compound  symmetry  theory  remark  result  expt.
TlMn2Se4  P2/m  DFT-r2SCAN  without scattering by electrons or spins; metallic, and in good metals electrons carry most of the heat; the lattice part leaves out scattering by electrons, so may be too high  a-axis lattice thermal conductivity at 300 K (r2SCAN, phonon BTE) 1.08 W/(m K); b-axis lattice thermal conductivity at 300 K from the Boltzmann transport equation with r2SCAN 1.34 W/(m K); lattice thermal conductivity along the c axis at 300 K (BTE, r2SCAN) 0.26 W/(m K); mean κ_lat at 300 K with no phonon–isotope scattering (r2SCAN phonon BTE) 0.90 W/(m K); lattice thermal conductivity along the most conductive direction at 300 K (BTE, r2SCAN) 1.34 W/(m K)  -
monoclinic Mg2Ge2Sb3P  C2  DFT-r2SCAN  -  a-axis lattice thermal conductivity at 300 K (r2SCAN, phonon BTE) 8.26 W/(m K); b-axis lattice thermal conductivity at 300 K from the Boltzmann transport equation with r2SCAN 8.30 W/(m K); lattice thermal conductivity along the c axis at 300 K (BTE, r2SCAN) 7.42 W/(m K); thermal-conductivity-weighted median phonon mean free path at 300 K from r2SCAN BTE calculations 165.3 nm; mean κ_lat at 300 K with no phonon–isotope scattering (r2SCAN phonon BTE) 8.15 W/(m K); four-phonon contribution to the total scattering rate of heat-carrying phonons at 300 K (BTE, r2SCAN) 11.0 %  -
BaCa2O3  P-3m1  DFT-r2SCAN  -  a-axis lattice thermal conductivity at 300 K (r2SCAN, phonon BTE) 4.33 W/(m K); b-axis lattice thermal conductivity at 300 K from the Boltzmann transport equation with r2SCAN 4.33 W/(m K); lattice thermal conductivity along the c axis at 300 K (BTE, r2SCAN) 3.28 W/(m K); thermal-conductivity-weighted median phonon mean free path at 300 K from r2SCAN BTE calculations 9.5 nm; mean κ_lat at 300 K with no phonon–isotope scattering (r2SCAN phonon BTE) 4.00 W/(m K); four-phonon contribution to the total scattering rate of heat-carrying phonons at 300 K (BTE, r2SCAN) 9.6 %  -
trigonal Ca2GdO3  P-3m1  r2SCAN+rVV10  without scattering by electrons or spins; metallic, and in good metals electrons carry most of the heat; the lattice part leaves out scattering by electrons, so may be too high  a-axis lattice thermal conductivity at 300 K (r2SCAN, phonon BTE) 14.52 W/(m K); b-axis lattice thermal conductivity at 300 K from the Boltzmann transport equation with r2SCAN 14.52 W/(m K); lattice thermal conductivity along the c axis at 300 K (BTE, r2SCAN) 8.42 W/(m K); mean κ_lat at 300 K with no phonon–isotope scattering (r2SCAN phonon BTE) 12.82 W/(m K); lattice thermal conductivity along the most conductive direction at 300 K (BTE, r2SCAN) 14.52 W/(m K)  -
rhombohedral CaHf(BO3)2  R-3  DFT-r2SCAN  -  a-axis lattice thermal conductivity at 300 K (r2SCAN, phonon BTE) 7.77 W/(m K); b-axis lattice thermal conductivity at 300 K from the Boltzmann transport equation with r2SCAN 7.77 W/(m K); lattice thermal conductivity along the c axis at 300 K (BTE, r2SCAN) 4.83 W/(m K); thermal-conductivity-weighted median phonon mean free path at 300 K from r2SCAN BTE calculations 40.3 nm; mean κ_lat at 300 K with no phonon–isotope scattering (r2SCAN phonon BTE) 6.91 W/(m K); four-phonon contribution to the total scattering rate of heat-carrying phonons at 300 K (BTE, r2SCAN) 4.6 %  -
Cd2GeTe4  I-4  r2SCAN+rVV10  -  a-axis lattice thermal conductivity at 300 K (r2SCAN, phonon BTE) 3.15 W/(m K); b-axis lattice thermal conductivity at 300 K from the Boltzmann transport equation with r2SCAN 3.15 W/(m K); lattice thermal conductivity along the c axis at 300 K (BTE, r2SCAN) 1.73 W/(m K); thermal-conductivity-weighted median phonon mean free path at 300 K from r2SCAN BTE calculations 45.7 nm; mean κ_lat at 300 K with no phonon–isotope scattering (r2SCAN phonon BTE) 2.73 W/(m K); four-phonon contribution to the total scattering rate of heat-carrying phonons at 300 K (BTE, r2SCAN) 12.0 %  -
alpha-magnesium sulphate  -  DFT-r2SCAN  -  a-axis lattice thermal conductivity at 300 K (r2SCAN, phonon BTE) 12.66 W/(m K); b-axis lattice thermal conductivity at 300 K from the Boltzmann transport equation with r2SCAN 7.89 W/(m K); lattice thermal conductivity along the c axis at 300 K (BTE, r2SCAN) 7.13 W/(m K); thermal-conductivity-weighted median phonon mean free path at 300 K from r2SCAN BTE calculations 18.9 nm; mean κ_lat at 300 K with no phonon–isotope scattering (r2SCAN phonon BTE) 9.36 W/(m K); four-phonon contribution to the total scattering rate of heat-carrying phonons at 300 K (BTE, r2SCAN) 9.8 %  -
rhombohedral Pt3Se4  R-3m  r2SCAN+D4  without scattering by electrons; metallic, and in good metals electrons carry most of the heat; the lattice part leaves out scattering by electrons, so may be too high  a-axis lattice thermal conductivity at 300 K (r2SCAN, phonon BTE) 27.20 W/(m K); b-axis lattice thermal conductivity at 300 K from the Boltzmann transport equation with r2SCAN 27.20 W/(m K); lattice thermal conductivity along the c axis at 300 K (BTE, r2SCAN) 1.80 W/(m K); mean κ_lat at 300 K with no phonon–isotope scattering (r2SCAN phonon BTE) 19.50 W/(m K); highest directional κL at 300 K (r2SCAN+vdW) 27.2 W/(m K)  -
chalcopyrite lithium indium telluride  -  r2SCAN+rVV10  -  a-axis lattice thermal conductivity at 300 K (r2SCAN, phonon BTE) 3.96 W/(m K); b-axis lattice thermal conductivity at 300 K from the Boltzmann transport equation with r2SCAN 3.96 W/(m K); lattice thermal conductivity along the c axis at 300 K (BTE, r2SCAN) 5.25 W/(m K); thermal-conductivity-weighted median phonon mean free path at 300 K from r2SCAN BTE calculations 110.3 nm; mean κ_lat at 300 K with no phonon–isotope scattering (r2SCAN phonon BTE) 4.46 W/(m K); four-phonon contribution to the total scattering rate of heat-carrying phonons at 300 K (BTE, r2SCAN) 24.0 %  -
tetragonal AgIn2AsTe2  I-4m2  r2SCAN+rVV10  -  a-axis lattice thermal conductivity at 300 K (r2SCAN, phonon BTE) 2.31 W/(m K); b-axis lattice thermal conductivity at 300 K from the Boltzmann transport equation with r2SCAN 2.31 W/(m K); lattice thermal conductivity along the c axis at 300 K (BTE, r2SCAN) 1.28 W/(m K); thermal-conductivity-weighted median phonon mean free path at 300 K from r2SCAN BTE calculations 19.4 nm; mean κ_lat at 300 K with no phonon–isotope scattering (r2SCAN phonon BTE) 1.97 W/(m K); four-phonon contribution to the total scattering rate of heat-carrying phonons at 300 K (BTE, r2SCAN) 29.0 %  -
monoclinic Ag2In2TeSe3  C2  DFT-r2SCAN  -  a-axis lattice thermal conductivity at 300 K (r2SCAN, phonon BTE) 1.01 W/(m K); b-axis lattice thermal conductivity at 300 K from the Boltzmann transport equation with r2SCAN 0.88 W/(m K); lattice thermal conductivity along the c axis at 300 K (BTE, r2SCAN) 1.00 W/(m K); thermal-conductivity-weighted median phonon mean free path at 300 K from r2SCAN BTE calculations 38.6 nm; mean κ_lat at 300 K with no phonon–isotope scattering (r2SCAN phonon BTE) 0.96 W/(m K); four-phonon contribution to the total scattering rate of heat-carrying phonons at 300 K (BTE, r2SCAN) 32.6 %  -
ilmenite-type LN  -  DFT-r2SCAN  -  a-axis lattice thermal conductivity at 300 K (r2SCAN, phonon BTE) 3.18 W/(m K); b-axis lattice thermal conductivity at 300 K from the Boltzmann transport equation with r2SCAN 3.18 W/(m K); lattice thermal conductivity along the c axis at 300 K (BTE, r2SCAN) 2.31 W/(m K); thermal-conductivity-weighted median phonon mean free path at 300 K from r2SCAN BTE calculations 9.0 nm; mean κ_lat at 300 K with no phonon–isotope scattering (r2SCAN phonon BTE) 2.90 W/(m K); four-phonon contribution to the total scattering rate of heat-carrying phonons at 300 K (BTE, r2SCAN) 16.3 %  LiNbO3 (R3c): thermal conductivity 4.5 W/(m K) (single crystal, in the basal plane, 300 K), thermal conductivity 4.4 W/(m K) (single crystal, along c, 300 K)
tetragonal Ca2HgCdSe4  I-42m  r2SCAN+rVV10  -  a-axis lattice thermal conductivity at 300 K (r2SCAN, phonon BTE) 0.97 W/(m K); b-axis lattice thermal conductivity at 300 K from the Boltzmann transport equation with r2SCAN 0.97 W/(m K); lattice thermal conductivity along the c axis at 300 K (BTE, r2SCAN) 0.50 W/(m K); thermal-conductivity-weighted median phonon mean free path at 300 K from r2SCAN BTE calculations 5.4 nm; mean κ_lat at 300 K with no phonon–isotope scattering (r2SCAN phonon BTE) 0.81 W/(m K); four-phonon contribution to the total scattering rate of heat-carrying phonons at 300 K (BTE, r2SCAN) 29.0 %  -
B20 RuGe  -  r2SCAN+rVV10  -  a-axis lattice thermal conductivity at 300 K (r2SCAN, phonon BTE) 9.19 W/(m K); b-axis lattice thermal conductivity at 300 K from the Boltzmann transport equation with r2SCAN 9.19 W/(m K); lattice thermal conductivity along the c axis at 300 K (BTE, r2SCAN) 9.19 W/(m K); thermal-conductivity-weighted median phonon mean free path at 300 K from r2SCAN BTE calculations 33.2 nm; mean κ_lat at 300 K with no phonon–isotope scattering (r2SCAN phonon BTE) 9.60 W/(m K); 4-phonon to total scattering rate ratio τ_4ph⁻¹/τ_tot⁻¹ for heat-carrying modes at 300 K (r2SCAN with dispersion correction) 4.43 %  -
monoclinic Rb2TeSe4  C2/m  r2SCAN+rVV10  -  a-axis lattice thermal conductivity at 300 K (r2SCAN, phonon BTE) 1.03 W/(m K); b-axis lattice thermal conductivity at 300 K from the Boltzmann transport equation with r2SCAN 0.86 W/(m K); lattice thermal conductivity along the c axis at 300 K (BTE, r2SCAN) 1.34 W/(m K); thermal-conductivity-weighted median phonon mean free path at 300 K from r2SCAN BTE calculations 9.1 nm; mean κ_lat at 300 K with no phonon–isotope scattering (r2SCAN phonon BTE) 0.99 W/(m K); four-phonon contribution to the total scattering rate of heat-carrying phonons at 300 K (BTE, r2SCAN) 11.0 %  -
monoclinic SnGeS4  P2/m  r2SCAN+rVV10  -  a-axis lattice thermal conductivity at 300 K (r2SCAN, phonon BTE) 9.53 W/(m K); b-axis lattice thermal conductivity at 300 K from the Boltzmann transport equation with r2SCAN 8.93 W/(m K); lattice thermal conductivity along the c axis at 300 K (BTE, r2SCAN) 1.89 W/(m K); thermal-conductivity-weighted median phonon mean free path at 300 K from r2SCAN BTE calculations 46.8 nm; mean κ_lat at 300 K with no phonon–isotope scattering (r2SCAN phonon BTE) 6.87 W/(m K); four-phonon contribution to the total scattering rate of heat-carrying phonons at 300 K (BTE, r2SCAN) 3.8 %  -
orthorhombic TbBS3  Pna2_1  DFT-r2SCAN  -  a-axis lattice thermal conductivity at 300 K (r2SCAN, phonon BTE) 2.22 W/(m K); b-axis lattice thermal conductivity at 300 K from the Boltzmann transport equation with r2SCAN 1.74 W/(m K); lattice thermal conductivity along the c axis at 300 K (BTE, r2SCAN) 2.15 W/(m K); thermal-conductivity-weighted median phonon mean free path at 300 K from r2SCAN BTE calculations 37.6 nm; mean κ_lat at 300 K with no phonon–isotope scattering (r2SCAN phonon BTE) 2.05 W/(m K); four-phonon contribution to the total scattering rate of heat-carrying phonons at 300 K (BTE, r2SCAN) 5.0 %  -
Ca4Ta2O9  P-3c1  r2SCAN+rVV10  -  a-axis lattice thermal conductivity at 300 K (r2SCAN, phonon BTE) 5.17 W/(m K); b-axis lattice thermal conductivity at 300 K from the Boltzmann transport equation with r2SCAN 5.17 W/(m K); lattice thermal conductivity along the c axis at 300 K (BTE, r2SCAN) 5.60 W/(m K); thermal-conductivity-weighted median phonon mean free path at 300 K from r2SCAN BTE calculations 48.6 nm; mean κ_lat at 300 K with no phonon–isotope scattering (r2SCAN phonon BTE) 5.38 W/(m K); four-phonon contribution to the total scattering rate of heat-carrying phonons at 300 K (BTE, r2SCAN) 3.6 %  -
rhombohedral Ba2LaSbO6  R-3  DFT-r2SCAN  -  a-axis lattice thermal conductivity at 300 K (r2SCAN, phonon BTE) 1.13 W/(m K); b-axis lattice thermal conductivity at 300 K from the Boltzmann transport equation with r2SCAN 1.13 W/(m K); lattice thermal conductivity along the c axis at 300 K (BTE, r2SCAN) 1.19 W/(m K); thermal-conductivity-weighted median phonon mean free path at 300 K from r2SCAN BTE calculations 1.6 nm; mean κ_lat at 300 K with no phonon–isotope scattering (r2SCAN phonon BTE) 1.15 W/(m K); four-phonon contribution to the total scattering rate of heat-carrying phonons at 300 K (BTE, r2SCAN) 29.5 %  -
hexagonal Ba3Co(CN)3  P6_3/m  DFT-r2SCAN  -  a-axis lattice thermal conductivity at 300 K (r2SCAN, phonon BTE) 2.08 W/(m K); b-axis lattice thermal conductivity at 300 K from the Boltzmann transport equation with r2SCAN 2.08 W/(m K); lattice thermal conductivity along the c axis at 300 K (BTE, r2SCAN) 4.18 W/(m K); thermal-conductivity-weighted median phonon mean free path at 300 K from r2SCAN BTE calculations 43.7 nm; mean κ_lat at 300 K with no phonon–isotope scattering (r2SCAN phonon BTE) 2.79 W/(m K); four-phonon contribution to the total scattering rate of heat-carrying phonons at 300 K (BTE, r2SCAN) 16.4 %  -
trigonal Ga4Al2O9  P-3c1  DFT-r2SCAN  -  a-axis lattice thermal conductivity at 300 K (r2SCAN, phonon BTE) 11.34 W/(m K); b-axis lattice thermal conductivity at 300 K from the Boltzmann transport equation with r2SCAN 11.34 W/(m K); lattice thermal conductivity along the c axis at 300 K (BTE, r2SCAN) 14.92 W/(m K); thermal-conductivity-weighted median phonon mean free path at 300 K from r2SCAN BTE calculations 89.4 nm; mean κ_lat at 300 K with no phonon–isotope scattering (r2SCAN phonon BTE) 12.68 W/(m K); four-phonon contribution to the total scattering rate of heat-carrying phonons at 300 K (BTE, r2SCAN) 4.5 %  -
trigonal Li4V2F9  P-3c1  DFT-r2SCAN  without scattering by spins  a-axis lattice thermal conductivity at 300 K (r2SCAN, phonon BTE) 2.65 W/(m K); b-axis lattice thermal conductivity at 300 K from the Boltzmann transport equation with r2SCAN 2.65 W/(m K); lattice thermal conductivity along the c axis at 300 K (BTE, r2SCAN) 2.92 W/(m K); mean κ_lat at 300 K with no phonon–isotope scattering (r2SCAN phonon BTE) 2.77 W/(m K); lattice thermal conductivity along the most conductive direction at 300 K (BTE, r2SCAN) 2.92 W/(m K)  -
monoclinic GaAl2N3  Cm  DFT-r2SCAN  -  a-axis lattice thermal conductivity at 300 K (r2SCAN, phonon BTE) 110.31 W/(m K); b-axis lattice thermal conductivity at 300 K from the Boltzmann transport equation with r2SCAN 156.10 W/(m K); lattice thermal conductivity along the c axis at 300 K (BTE, r2SCAN) 116.50 W/(m K); thermal-conductivity-weighted median phonon mean free path at 300 K from r2SCAN BTE calculations 623.6 nm; mean κ_lat at 300 K with no phonon–isotope scattering (r2SCAN phonon BTE) 134.65 W/(m K); four-phonon contribution to the total scattering rate of heat-carrying phonons at 300 K (BTE, r2SCAN) 1.9 %  -
LiSbO3  R-3  DFT-r2SCAN  -  a-axis lattice thermal conductivity at 300 K (r2SCAN, phonon BTE) 12.43 W/(m K); b-axis lattice thermal conductivity at 300 K from the Boltzmann transport equation with r2SCAN 12.43 W/(m K); lattice thermal conductivity along the c axis at 300 K (BTE, r2SCAN) 3.43 W/(m K); thermal-conductivity-weighted median phonon mean free path at 300 K from r2SCAN BTE calculations 32.3 nm; mean κ_lat at 300 K with no phonon–isotope scattering (r2SCAN phonon BTE) 9.47 W/(m K); four-phonon contribution to the total scattering rate of heat-carrying phonons at 300 K (BTE, r2SCAN) 10.5 %  -
chalcopyrite copper gallium telluride  I-42d  DFT-r2SCAN  -  a-axis lattice thermal conductivity at 300 K (r2SCAN, phonon BTE) 11.74 W/(m K); b-axis lattice thermal conductivity at 300 K from the Boltzmann transport equation with r2SCAN 11.74 W/(m K); lattice thermal conductivity along the c axis at 300 K (BTE, r2SCAN) 11.77 W/(m K); thermal-conductivity-weighted median phonon mean free path at 300 K from r2SCAN BTE calculations 169.3 nm; mean κ_lat at 300 K with no phonon–isotope scattering (r2SCAN phonon BTE) 12.00 W/(m K); four-phonon contribution to the total scattering rate of heat-carrying phonons at 300 K (BTE, r2SCAN) 15.2 %  thermal conductivity 5.5 W/(m K) (polycrystal, 97% dense, 300 K, absolute steady-state method), thermal conductivity 0.064 W/(cm K), or 6.4 W/(m K) (chalcopyrite)
tetragonal LaBi2O4Cl  P4/mmm  r2SCAN+rVV10  -  a-axis lattice thermal conductivity at 300 K (r2SCAN, phonon BTE) 8.73 W/(m K); b-axis lattice thermal conductivity at 300 K from the Boltzmann transport equation with r2SCAN 8.73 W/(m K); lattice thermal conductivity along the c axis at 300 K (BTE, r2SCAN) 1.38 W/(m K); thermal-conductivity-weighted median phonon mean free path at 300 K from r2SCAN BTE calculations 23.9 nm; mean κ_lat at 300 K with no phonon–isotope scattering (r2SCAN phonon BTE) 6.30 W/(m K); four-phonon contribution to the total scattering rate of heat-carrying phonons at 300 K (BTE, r2SCAN) 9.8 %  -
β-strontium orthosilicate  -  DFT-r2SCAN  -  a-axis lattice thermal conductivity at 300 K (r2SCAN, phonon BTE) 1.61 W/(m K); b-axis lattice thermal conductivity at 300 K from the Boltzmann transport equation with r2SCAN 2.35 W/(m K); lattice thermal conductivity along the c axis at 300 K (BTE, r2SCAN) 1.59 W/(m K); thermal-conductivity-weighted median phonon mean free path at 300 K from r2SCAN BTE calculations 15.4 nm; mean κ_lat at 300 K with no phonon–isotope scattering (r2SCAN phonon BTE) 1.84 W/(m K); four-phonon contribution to the total scattering rate of heat-carrying phonons at 300 K (BTE, r2SCAN) 12.4 %  -
Al5As3Se3  Pmm2  r2SCAN+rVV10  -  a-axis lattice thermal conductivity at 300 K (r2SCAN, phonon BTE) 23.86 W/(m K); b-axis lattice thermal conductivity at 300 K from the Boltzmann transport equation with r2SCAN 9.78 W/(m K); lattice thermal conductivity along the c axis at 300 K (BTE, r2SCAN) 13.16 W/(m K); thermal-conductivity-weighted median phonon mean free path at 300 K from r2SCAN BTE calculations 90.6 nm; mean κ_lat at 300 K with no phonon–isotope scattering (r2SCAN phonon BTE) 16.52 W/(m K); four-phonon contribution to the total scattering rate of heat-carrying phonons at 300 K (BTE, r2SCAN) 13.2 %  -
monoclinic Hg2Ge2AsP3  C2  DFT-r2SCAN  without scattering by electrons  a-axis lattice thermal conductivity at 300 K (r2SCAN, phonon BTE) 1.95 W/(m K); b-axis lattice thermal conductivity at 300 K from the Boltzmann transport equation with r2SCAN 2.00 W/(m K); lattice thermal conductivity along the c axis at 300 K (BTE, r2SCAN) 2.02 W/(m K); mean κ_lat at 300 K with no phonon–isotope scattering (r2SCAN phonon BTE) 1.98 W/(m K); lattice thermal conductivity along the most conductive direction at 300 K (BTE, r2SCAN) 2.04 W/(m K)  -
orthorhombic Zn2AsN3  Cmc2_1  DFT-r2SCAN  -  a-axis lattice thermal conductivity at 300 K (r2SCAN, phonon BTE) 37.30 W/(m K); b-axis lattice thermal conductivity at 300 K from the Boltzmann transport equation with r2SCAN 37.46 W/(m K); lattice thermal conductivity along the c axis at 300 K (BTE, r2SCAN) 41.11 W/(m K); thermal-conductivity-weighted median phonon mean free path at 300 K from r2SCAN BTE calculations 341.1 nm; mean κ_lat at 300 K with no phonon–isotope scattering (r2SCAN phonon BTE) 40.21 W/(m K); four-phonon contribution to the total scattering rate of heat-carrying phonons at 300 K (BTE, r2SCAN) 4.6 %  -
Cu2InAlO4  P-3m1  DFT-r2SCAN  -  a-axis lattice thermal conductivity at 300 K (r2SCAN, phonon BTE) 12.07 W/(m K); b-axis lattice thermal conductivity at 300 K from the Boltzmann transport equation with r2SCAN 12.07 W/(m K); lattice thermal conductivity along the c axis at 300 K (BTE, r2SCAN) 21.32 W/(m K); thermal-conductivity-weighted median phonon mean free path at 300 K from r2SCAN BTE calculations 68.5 nm; mean κ_lat at 300 K with no phonon–isotope scattering (r2SCAN phonon BTE) 15.36 W/(m K); four-phonon contribution to the total scattering rate of heat-carrying phonons at 300 K (BTE, r2SCAN) 13.0 %  -
kermesite (antimony oxysulfide)  -  r2SCAN+rVV10  -  a-axis lattice thermal conductivity at 300 K (r2SCAN, phonon BTE) 1.37 W/(m K); b-axis lattice thermal conductivity at 300 K from the Boltzmann transport equation with r2SCAN 4.31 W/(m K); lattice thermal conductivity along the c axis at 300 K (BTE, r2SCAN) 1.12 W/(m K); thermal-conductivity-weighted median phonon mean free path at 300 K from r2SCAN BTE calculations 21.2 nm; mean κ_lat at 300 K with no phonon–isotope scattering (r2SCAN phonon BTE) 2.12 W/(m K); four-phonon contribution to the total scattering rate of heat-carrying phonons at 300 K (BTE, r2SCAN) 12.0 %  -